First-principles data

When NbVN₂ in P6̄ is calculated with GGA-PBEsol, the lattice parameter a is 4.908 Å, the length of lattice vector c is 5.493 Å, the ρ is 7.471 g/cc and the mean NN distance is 2.109 Å. When YAlN₂ in R3̄m (P = 12 GPa) is calculated with GGA-PBEsol, the lattice parameter a is 3.135 Å, the length of lattice vector c is 15.06 Å, the ρ is 5.590 g/cc, the mean NN distance is 2.159 Å and the average Y-site bond length (6 nearest neighbors) is 2.304 Å. We ran GGA-PBE on VTaC2 in P4/mmm and found that its lattice parameter a is 3.084 Å, its length of lattice vector c is 4.338 Å, its ρ is 10.30 g/cc and its mean NN distance is 2.169 Å. When trirutile Fe₂TeO₆ is calculated with PBE+U, the lattice parameter a is 4.670 Å and the length of lattice vector c is 9.212 Å. Measurements on Fe2TeO6 (P42/mnm) find a = 4.601, c = 9.081 Å (powder, diffraction). When calcite-type ZnCO₃ is calculated with GGA-PBE, the lattice parameter a is 4.709 Å, the length of lattice vector c is 15.24 Å, the ρ is 4.268 g/cc, the mean NN distance is 1.465 Å, the minimum first-shell coordination distance d_min of Zn is 2.141 Å and the longest Zn bond length in the first coordination shell is 2.141 Å. Measurements on ZnCO3 (R-3c) find a = 4.656, c = 15.027 Å (smithsonite) and a density of 4.4 g/cm³ (hexagonal, 293 K). When ordered Si₀.₁₂₅Ge₀.₈₇₅ in Amm2 (uniaxially strained by +1% along [010]) is calculated with GGA-PBE, the lattice parameter a is 4.054 Å, the lattice parameter b is 8.190 Å, the length of lattice vector c is 11.39 Å, the ρ is 4.711 g/cc, the mean NN distance is 2.471 Å and the minimum first-shell coordination distance d_min of Ge is 2.456 Å. We ran GGA-PBE on CsInHf₂O₆ in P4/mmm (P = 6 GPa) and found that its lattice parameter a is 4.118 Å, its length of lattice vector c is 8.106 Å, its ρ is 8.466 g/cc, its mean NN distance is 2.188 Å, its minimum first-shell coordination distance d_min of O is 1.972 Å and its longest O bond length in the first coordination shell is 2.081 Å. We ran GGA-PBEsol on RuCoNiSi₆ in P3m1 (uniaxially strained by -2% along [11̄00]) and found that its lattice parameter a is 3.773 Å, its length of lattice vector c is 9.574 Å, its ρ is 5.372 g/cc, its mean NN distance is 2.304 Å, its minimum first-shell coordination distance d_min of Co is 2.257 Å and its longest Co bond length in the first coordination shell is 2.343 Å. We ran PBE+D3(BJ) on Sn2PtS5Se in P3m1 and found that its lattice parameter a is 3.660 Å, its length of lattice vector c is 16.42 Å, its ρ is 5.856 g/cc, its mean NN distance is 2.535 Å, its minimum first-shell coordination distance d_min of Sn is 2.577 Å and its longest Sn bond length in the first coordination shell is 2.675 Å. When Rb₂KNiF₅ in P4/mbm is calculated with PBE+U, the lattice parameter a is 7.416 Å and the length of lattice vector c is 6.510 Å. We ran GGA-PBE on NiPtAsI in P3m1 (P = 2 GPa) and found that its lattice parameter a is 3.801 Å, its length of lattice vector c is 6.255 Å, its ρ is 9.667 g/cc, its mean NN distance is 2.568 Å, its minimum first-shell coordination distance d_min of I is 2.699 Å and its longest I bond length in the first coordination shell is 2.699 Å. When RuNbO₄ in Cmmm (uniaxially strained by -2.4% along [010]) is calculated with GGA-PBEsol, the lattice parameter a is 6.475 Å, the lattice parameter b is 6.438 Å, the length of lattice vector c is 3.129 Å, the ρ is 6.569 g/cc, the mean NN distance is 1.982 Å and the minimum first-shell coordination distance d_min of Ru is 1.969 Å.